Computed values

optB88-vdW predicts that monoclinic Nb6C5 ((010) biaxial strain, ε = +1.5%) has an average DOS within approximately ±0.4 eV of the Fermi level of 0.348 states/eV per atom.

r2SCAN meta-GGA predicts that Ba2ScNbO6 [P4/mmm] (+1% uniaxial strain along [110]) has an average volume per atom of 14.1 Å^3/atom.

DFT-LDA predicts that Ta2O5 [Cmmm, no. 65] (P2/m before relaxation) has an energy relative to the Cmmm phase of 0.00 meV atom⁻¹.

rSCAN predicts that Co2PdNiGe4 [Pm, no. 6] has an average DOS within approximately ±0.2 eV of the Fermi level of 0.283 states/eV per atom.

DFT (PBE) predicts that CuGaW2O8 [P2, no. 3] ((001) biaxial strain, ε = -3%) has a unit-cell parameter a of 4.528 angstrom, a lattice constant b of 5.556 angstrom, a unit-cell edge length c of 5.118 angstrom, a ρ_calc of 8.111 g/cm³, an average nearest-neighbour interatomic distance of 1.891 angstrom and a shortest O nearest-neighbour distance of 1.819 angstrom.

DFT (PBE) predicts that SnGe4Si7 [Cm, no. 8] has a computed E_g of 0.23 eV.

DFT (PBE) gives YTaO4 [C2/m, no. 12] (uniaxial strain ε = -1% along [100]) a strain energy per atom of 0.863 meV atom⁻¹ and a uniaxial stress σ (positive in tension) of -1.655 GPa.

rev-vdW-DF2 predicts that W2Mo2STe7 [Pm] (+2% uniaxial strain along [100], other dimensions held) has an electron effective mass m* of 0.66 m0.

DFT (PBEsol) predicts that K2TlScBr6 [Fm-3m, no. 225] (at 4 gigapascals) has an orientationally averaged effective hole mass (harmonic average) of 0.442 m0.

DFT (PBEsol) gives HfNbCN [P4/mmm, no. 123] ((001) biaxial strain, ε = +1%) a (001) out-of-plane strain of -0.425 %.

PET-OMAD-S+D3(BJ) (machine-learned potential) gives InGa3Al2N6 [Cm, no. 8] (uniaxial strain ε = +2% along [010]) a strain energy per atom of 3.510 meV atom⁻¹ and a uniaxial stress σ (positive in tension) of 4.888 GPa.

AM05 predicts that MoPt5 [Cm, no. 8] (ε_biax = +3% in the (001) plane, all other strains zero) has an average DOS within approximately ±0.2 eV of the Fermi level of 1.015 states/eV per atom.

DFT (PBE) gives TiCu [P63/mmc] a ρ_calc of 5.620 g/cm³, an average nearest-neighbour interatomic distance of 2.479 angstrom, a unit-cell parameter a of 4.015 angstrom, a unit-cell edge length c of 4.715 angstrom and a ⟨d⟩ from the Ti site to its 6 NNs of 2.601 angstrom. Measurements on TiCu (amorphous) find a density of 6.25 g/cm³.

DFT (PBEsol) gives CrNbO4 [Pmn21, no. 31] a softest optical mode frequency at q = 0 (negative if unstable) of 44.83 cm^-1.

DFT (PBE) gives LuTaO4 [P-4m2] (at 20 GPa) a unit-cell parameter a of 3.493 angstrom, a unit-cell edge length c of 5.153 angstrom, a ρ_calc of 11.09 g/cm³, an average nearest-neighbour interatomic distance of 2.072 angstrom, a shortest Lu nearest-neighbour distance of 2.131 angstrom and a first-shell Lu bond distance (max.) of 2.131 angstrom. Experimentally, LuTaO4 (phase not stated) at ambient pressure has a density of 9.75 g/cm³.

WC predicts that Y3Al2 [P42/mnm, no. 136] has an average DOS within approximately ±0.4 eV of the Fermi level of 1.204 states/eV per atom.

DFT (PBEsol) gives LiSi2C4 [Amm2] (on the lattice of LiGe2C4) a computed E_g of 0.00 eV.

GLLB-SC predicts that Pb2SbBr [P3m1, no. 156] ((0001) biaxial strain, ε = +0.75%) has a computed smallest direct gap of 0.959 eV.

PET-OMat-S (machine-learned potential) gives W3Nb5 [Cmm2, no. 35] a bulk modulus of 207 GPa.

PET-OMat-S (machine-learned potential) predicts that zinc-blende GeC [F-43m, no. 216] (ε_biax = +3% in the (001) plane, all other strains zero) has a strain energy per atom of 24.89 meV atom⁻¹ and a mean in-plane normal stress in the tension-positive convention of 10.23 GPa.

MACE-MPA-0 (machine-learned potential) gives BaSrZrTiO6 [Pmmm, no. 47] an average volume per atom of 13.9 Å^3/atom.

CHGNet 0.3.0+D3(BJ) (machine-learned potential) predicts that WSSe [P-3m1, no. 164] (uniaxial strain ε = -1.5% along [11-20]) (remark: without LO-TO splitting) has an ω_max(Γ) of 393 cm^-1. In experiments on WSSe (P3m1), the highest zone-centre phonon is 422 cm⁻¹ (film, 1 layer, 10 K, Raman).

DFT (PBE) gives InAl5P2As4 [Pmm2, no. 25] ((010) biaxial strain, ε = -2.4%) a computed smallest direct gap of 0.987 eV.

PET-MAD-S 1.6 (machine-learned potential) gives Si2GeSn [P-6m2, no. 187] an average volume per atom of 24.2 Å^3/atom.

DFT (PBEsol) gives Ba2RuSnO6 [Fm-3m, no. 225] a ρ_calc of 7.329 g/cm³, an average nearest-neighbour interatomic distance of 2.180 angstrom, a unit-cell parameter a of 8.119 angstrom and a ⟨d⟩ from the Ba site to its 5 NNs of 2.870 angstrom.

HSE06 hybrid DFT predicts that an atomically thin sheet of MnBi2Se4 has an ionization potential of 5.88 eV.

DFT (PBE) gives PtPd2NiSi4 [Pm, no. 6] a ΔE_f of -0.55 eV atom⁻¹.

SCC-DFTB (tight binding) predicts that Ag [R-3m, no. 166] has an average DOS within approximately ±0.2 eV of the Fermi level of 0.350 states/eV per atom, a Fermi velocity averaged over the Fermi surface of 10.95 10⁵ m/s and an energy relative to the P63/mmc phase of 0.88 meV atom⁻¹.

PBE+D3(BJ) predicts that W3MoS8 [P-6m2] (+2.25% biaxial strain in the (0001) plane, other dimensions held) has an orientationally averaged effective hole mass (harmonic average) of 0.617 m0, a strain energy per atom of 15.36 meV atom⁻¹ and a mean in-plane normal stress in the tension-positive convention of 6.205 GPa.

GFN1-xTB (tight binding) gives NbTi3O8 [P2/m] an average volume per atom of 9.5 Å^3/atom.

DFT (PBE) predicts that ZrTi3O8 [P2/m] (-3% biaxial strain in the (100) plane) (remark: doubtful) has an electron effective mass m* of 0.92 m0.

PET-OMAD-S (machine-learned potential) predicts that SeSnO4 [Cmmm] (remark: without LO-TO splitting) has an ω_max(Γ) of 640 cm^-1.